DFT results

half-Heusler MgCuSb in F-43m; PET-OMat-S (machine-learned potential); longitudinal wave velocity of the polycrystalline aggregate: 4.467 km/s; aggregate shear-wave velocity VS: 2.503 km/s; elastic-constant Debye temperature TD: 304.6 K
CdZnIn4O8 in No. 216; MACE-MPA-0+D3(BJ) (machine-learned potential); longitudinal wave velocity of the polycrystalline aggregate: 5.498 km/s; aggregate shear-wave velocity VS: 2.697 km/s; elastic-constant Debye temperature TD: 377.9 K
fcc Fe in Fm-3m; EAM (force field) (remark: not the ground state); longitudinal wave velocity of the polycrystalline aggregate: 3.000 km/s; aggregate shear-wave velocity VS: 1.278 km/s; elastic-constant Debye temperature TD: 186.6 K; vs experimental value: Fe (Im-3m): longitudinal speed of sound 5960 m/s (298 K, Armco iron), transverse speed of sound 3.24 km/s (polycrystal, 295 K), Debye temperature 467 K (bulk Fe, approximate value)
AuAg3 in Pm-3m, on the lattice of AuZn3; PET-OMAD-S (machine-learned potential); longitudinal wave velocity of the polycrystalline aggregate: 4.853 km/s; aggregate shear-wave velocity VS: 2.241 km/s; elastic-constant Debye temperature TD: 308.1 K
cubic LiNbO3; MACE-MPA-0 (machine-learned potential); longitudinal wave velocity of the polycrystalline aggregate: 8.632 km/s; aggregate shear-wave velocity VS: 4.621 km/s; elastic-constant Debye temperature TD: 657.8 K; vs experimental value: LiNbO3 (R3c): longitudinal speed of sound 6.57 km/s (acoustic velocity for backward Brillouin scattering), transverse speed of sound 3600 m/s (single crystal, quasi-shear wave, about 5 deg from Z axis in Y-Z plane), Debye temperature 572.2 K (298 K, from elastic constants, Hill average from single-crystal elastic constants, ultrasonic pulse)
RuGe in Pm-3m; PBE; longitudinal wave velocity of the polycrystalline aggregate: 5.458 km/s; aggregate shear-wave velocity VS: 2.635 km/s; elastic-constant Debye temperature TD: 366.1 K
rock-salt ScN in Fm-3m; SevenNet-0 (machine-learned potential); longitudinal wave velocity of the polycrystalline aggregate: 8.560 km/s; aggregate shear-wave velocity VS: 4.848 km/s; elastic-constant Debye temperature TD: 711.5 K; vs experimental value: Debye temperature 721 K
Mo in No. 229; EAM (force field); longitudinal wave velocity of the polycrystalline aggregate: 6.465 km/s; aggregate shear-wave velocity VS: 3.483 km/s; elastic-constant Debye temperature TD: 463.0 K; vs experimental value: longitudinal speed of sound 6.29 km/s (293 K), transverse speed of sound 3.35 km/s (polycrystal, 295 K), Debye temperature 450 K (bcc)
Ti3NiSi8 in Pm-3m; PET-OMat-S (machine-learned potential); longitudinal wave velocity of the polycrystalline aggregate: 6.289 km/s; aggregate shear-wave velocity VS: 2.845 km/s; elastic-constant Debye temperature TD: 375.6 K
Co2Cu in No. 164; PBE; longitudinal wave velocity of the polycrystalline aggregate: 5.663 km/s; aggregate shear-wave velocity VS: 3.030 km/s; elastic-constant Debye temperature TD: 449.6 K
zinc-blende SiGe in F-43m; PBE; longitudinal wave velocity of the polycrystalline aggregate: 6.260 km/s; aggregate shear-wave velocity VS: 3.819 km/s; elastic-constant Debye temperature TD: 447.4 K
Al3As2Sb in C2221; SevenNet-l3i5 (machine-learned potential); longitudinal wave velocity of the polycrystalline aggregate: 5.043 km/s; aggregate shear-wave velocity VS: 2.640 km/s; elastic-constant Debye temperature TD: 296.3 K
LiPt7 in Fm-3m; GFN1-xTB (tight binding); longitudinal wave velocity of the polycrystalline aggregate: 3.428 km/s; aggregate shear-wave velocity VS: 1.234 km/s; elastic-constant Debye temperature TD: 166.8 K
CsSnI3 in No. 221, constrained to the CsSnBr3 lattice; PBEsol; longitudinal wave velocity of the polycrystalline aggregate: 3.232 km/s; aggregate shear-wave velocity VS: 1.530 km/s; elastic-constant Debye temperature TD: 151.7 K
AsTe in No. 225; MACE-MPA-0 (machine-learned potential); longitudinal wave velocity of the polycrystalline aggregate: 3.720 km/s; aggregate shear-wave velocity VS: 2.019 km/s; elastic-constant Debye temperature TD: 226.8 K
RbF in No. 225, constrained to the CsF lattice; MACE-MPA-0+D3(BJ) (machine-learned potential); longitudinal wave velocity of the polycrystalline aggregate: 2.527 km/s; aggregate shear-wave velocity VS: 1.613 km/s; elastic-constant Debye temperature TD: 175.1 K; vs experimental value: unstrained RbF (NaCl structure, Fm-3m): Debye temperature 212 K (298 K, from elastic constants); unstrained RbF (rock salt, Fm-3m): longitudinal speed of sound 3.42 km/s (polycrystal), transverse speed of sound 1.82 km/s (polycrystal)
PaN in No. 186; r2SCAN; longitudinal wave velocity of the polycrystalline aggregate: 4.165 km/s; aggregate shear-wave velocity VS: 1.941 km/s; elastic-constant Debye temperature TD: 246.4 K
Al4P3As in Amm2; PBEsol; longitudinal wave velocity of the polycrystalline aggregate: 7.228 km/s; aggregate shear-wave velocity VS: 4.033 km/s; elastic-constant Debye temperature TD: 484.1 K
pyrochlore Lu2Zr2O7 in Fd-3m; MACE-MPA-0 (machine-learned potential); longitudinal wave velocity of the polycrystalline aggregate: 6.137 km/s; aggregate shear-wave velocity VS: 3.409 km/s; elastic-constant Debye temperature TD: 481.0 K
cubic BaCl2 in Fm-3m; PET-MAD-S 1.6 (machine-learned potential); longitudinal wave velocity of the polycrystalline aggregate: 3.695 km/s; aggregate shear-wave velocity VS: 1.888 km/s; elastic-constant Debye temperature TD: 196.4 K
RuCoAl2 in No. 225; PET-OMat-S (machine-learned potential); longitudinal wave velocity of the polycrystalline aggregate: 6.833 km/s; aggregate shear-wave velocity VS: 3.912 km/s; elastic-constant Debye temperature TD: 555.4 K
cubic perovskite PbTiO3; PET-MAD-S 1.6 (machine-learned potential); longitudinal wave velocity of the polycrystalline aggregate: 6.075 km/s; aggregate shear-wave velocity VS: 3.421 km/s; elastic-constant Debye temperature TD: 492.6 K; vs experimental value: PbTiO3 (P4mm): Debye temperature 337 K (polycrystal, calorimetric, specific heat)
InC in No. 225; SevenNet-l3i5 (machine-learned potential); longitudinal wave velocity of the polycrystalline aggregate: 4.444 km/s; aggregate shear-wave velocity VS: 1.474 km/s; elastic-constant Debye temperature TD: 206.2 K
GaAl2AsSb2 in No. 6; PBE; longitudinal wave velocity of the polycrystalline aggregate: 4.645 km/s; aggregate shear-wave velocity VS: 2.692 km/s; elastic-constant Debye temperature TD: 293.4 K
Lu3ZrN4 in No. 221; PET-OMAD-S (machine-learned potential); longitudinal wave velocity of the polycrystalline aggregate: 6.188 km/s; aggregate shear-wave velocity VS: 3.793 km/s; elastic-constant Debye temperature TD: 539.1 K
CoAl3 in No. 221; EAM (force field); longitudinal wave velocity of the polycrystalline aggregate: 5.539 km/s; aggregate shear-wave velocity VS: 2.879 km/s; elastic-constant Debye temperature TD: 394.6 K
Mg3Bi in No. 221, constrained to the Mg3Sb lattice; PET-OMAD-S (machine-learned potential); longitudinal wave velocity of the polycrystalline aggregate: 3.761 km/s; aggregate shear-wave velocity VS: 1.627 km/s; elastic-constant Debye temperature TD: 194.0 K
GeZrO3 in No. 221; SevenNet-l3i5 (machine-learned potential); longitudinal wave velocity of the polycrystalline aggregate: 6.743 km/s; aggregate shear-wave velocity VS: 3.310 km/s; elastic-constant Debye temperature TD: 456.8 K
inverse perovskite Ba3PbO in Pm-3m; optB88-vdW; longitudinal wave velocity of the polycrystalline aggregate: 3.446 km/s; aggregate shear-wave velocity VS: 2.068 km/s; elastic-constant Debye temperature TD: 211.5 K
AgAu7 in No. 225; EAM (force field); longitudinal wave velocity of the polycrystalline aggregate: 3.322 km/s; aggregate shear-wave velocity VS: 1.279 km/s; elastic-constant Debye temperature TD: 168.3 K
Hf3InN4 in No. 221; PBEsol; longitudinal wave velocity of the polycrystalline aggregate: 5.686 km/s; aggregate shear-wave velocity VS: 3.114 km/s; elastic-constant Debye temperature TD: 454.4 K
Ga2AlAs3 in No. 20; GFN1-xTB (tight binding); longitudinal wave velocity of the polycrystalline aggregate: 4.566 km/s; aggregate shear-wave velocity VS: 2.476 km/s; elastic-constant Debye temperature TD: 288.4 K